cubic Sr2ZnTeO6 (Fm-3m, cubic) was studied in MACE-MPA-0 (machine-learned potential), where its bulk modulus equals 120 GPa.
La2BrCl5 (Pm) was studied in DFT (PBEsol), where its bulk modulus equals 35 GPa.
In experiments on Ba (Im-3m), the bulk modulus is 9.4 GPa (experimental value quoted from the phonon study of Mizuki et al. 1985). Ba (Im-3m) was studied in DFT (PBEsol), where its bulk modulus equals 9 GPa.
Within DFT (PBEsol), zinc-blende SnSi is found to have a bulk modulus of 62 GPa.
Within MACE-MPA-0 (machine-learned potential), orthorhombic MnRuP2 (Pmc2_1, orthorhombic) is found to have a bulk modulus of 206 GPa.
Within SevenNet-0+D3(BJ) (machine-learned potential), Hf2ZrSnTi4O16 (C2) (remark: doubtful: it relaxed to a cell whose proportions differ from the given one's by over 8%) is found to have a bulk modulus of 202 GPa.
Within PET-MAD-S 1.6 (machine-learned potential), orthorhombic Ta2Nb3N5 (Amm2, orthorhombic) is found to have a bulk modulus of 273 GPa.
In the lab, Pd (Fm-3m) shows a bulk modulus of 187 GPa (fcc). Pd (Fm-3m) was studied in PET-OMat-S (machine-learned potential), where its bulk modulus equals 159 GPa.
CuAu-ordered Ga2SbAs (P-4m2) was studied in PET-OMat-S (machine-learned potential), where its bulk modulus equals 51 GPa.
rhombohedral B2NP (R3m, rhombohedral) was studied in DFT (PBEsol), where its bulk modulus equals 223 GPa.
cubic Co5ZnO8 (F-43m, cubic) was studied in MACE-MPA-0 (machine-learned potential), where its bulk modulus equals 154 GPa.
orthorhombic Ta2VSi6 (C222, orthorhombic) was studied in PET-MAD-S 1.6 (machine-learned potential), where its bulk modulus equals 169 GPa.